Within DFT (PBEsol), Au4Ge in I4/m (in the Au4Sn lattice) is found to have a theoretical energy band gap of 0.0 eV. Zn2HgCdS4 in C2 was studied in DFT-LDA, where its theoretical energy band gap equals 1.0 eV. Within optB88-vdW, SnSeTe in P3m1 (on the lattice of PtSeTe) is found to have a theoretical energy band gap of 0.0 eV. Within hybrid DFT (HSE06), Pb3Sc2O6 in I4/mmm is found to have a theoretical energy band gap of 2.2 eV. Within TM, TaBa3O6 in C2/m is found to have a theoretical energy band gap of 0.0 eV. Cr2Pt3 in I4/mmm was studied in DFT (r2SCAN) (remark: doubtful: it relaxed to a cell whose proportions differ from the given one's by over 8%), where its theoretical energy band gap equals 0.0 eV. Within optB88-vdW, Nb4W5 in P-3m1 is found to have a theoretical energy band gap of 0.0 eV. LiNbO3-type ZnPbO3 in R3c was studied in hybrid DFT (HSE06), where its theoretical energy band gap equals 1.3 eV. Within WC, VTi3O8 in Immm ((100) in-plane biaxial strain of +1.5%) is found to have a theoretical energy band gap of 0.0 eV. Within sX-LDA, TiSi2-type Al2Ru (+3.6% strain applied along the [010] axis) is found to have a theoretical energy band gap of 0.2 eV. In experiments on unstrained Al2Ru (Fddd), the band gap is 0.3 eV (polycrystal, 95% dense, Arrhenius fit of resistivity above 500 K). SnY4PTe2 in Imma was studied in hybrid DFT (HSE06), where its theoretical energy band gap equals 0.0 eV. Sn2Pt2Y in I4/mmm was studied in SCAN, where its theoretical energy band gap equals 0.0 eV. NiB4 in R-3m (+0.8% biaxial strain in the (0001) plane) was studied in DFT (r2SCAN), where its theoretical energy band gap equals 0.0 eV. Ag2TlRbTe2 in P-3m1 was studied in r²SCAN+rVV10, where its theoretical energy band gap equals 0.7 eV. Within TASK, HfSn2S5Se in Cm (at 0.5 GPa) is found to have a theoretical energy band gap of 1.3 eV. Within hybrid DFT (HSE06), Si4CSn2Ge in P1 is found to have a theoretical energy band gap of 0.0 eV. C40H60N2O6 in P-1 (at a pressure of 4 GPa) was studied in N12-SX, where its theoretical energy band gap equals 1.6 eV. Experimentally, C40H60N2O6 (P-1) has an optical gap of 1.91 eV (film, optical absorption). Within QSGW, Ag5Se2Cl in C2/m is found to have a theoretical energy band gap of 2.3 eV. Within DFT (r2SCAN), AgPt5 in P4/mmm (biaxially strained by +1.6% in the (100) plane, cell otherwise fixed) is found to have a theoretical energy band gap of 0.0 eV. Within hybrid DFT (HSE06), C3H6MoN2O6 in P2_1/m (at a pressure of 3 GPa) is found to have a theoretical energy band gap of 4.0 eV. Within rMS-RPBEl, AgAcSO6 in P312 is found to have a theoretical energy band gap of 0.0 eV. Within DFT (r2SCAN), Ti4O5 in I4/m (+2% biaxial strain in the (001) plane) is found to have a theoretical energy band gap of 0.0 eV. PtSnO4 in Cmmm (biaxially strained by +1.5% in the (100) plane, cell otherwise fixed) was studied in mBEEF, where its theoretical energy band gap equals 0.0 eV. Ag5Al2 in I4/mmm (at 2.5 GPa) was studied in HSE03, where its theoretical energy band gap equals 0.0 eV. TaFe2B in Cmcm was studied in hybrid DFT (HSE06), where its theoretical energy band gap equals 0.0 eV. Within hybrid DFT (HSE06), rutile HfO2 is found to have a theoretical energy band gap of 5.6 eV. Experiment gives HfO2 (phase not stated) a band gap of 6.0 eV (gate dielectric). AlPt2Mn in Cmmm ((010) in-plane biaxial strain of +2%) was studied in DFT (r2SCAN) (remark: not the ground state), where its theoretical energy band gap equals 0.0 eV. CaBr2 in Pnma was studied in vdW-DF3-opt1, where its theoretical energy band gap equals 4.4 eV. NiCu3Ti12 in I4/mmm (+1% strain applied along the [110] axis) was studied in hybrid DFT (HSE06), where its theoretical energy band gap equals 0.0 eV. Within hybrid DFT (HSE06), Pt4Pd4Fe in C2/m is found to have a theoretical energy band gap of 0.0 eV. C4H5NO4S in P-1 (+2% biaxial strain in the (100) plane) was studied in r²SCAN+D3(BJ), where its theoretical energy band gap equals 3.9 eV. Within hybrid DFT (HSE06), BaMn2F6 in P-31m (remark: doubtful: two programs disagree under PBEsol) is found to have a theoretical energy band gap of 4.6 eV.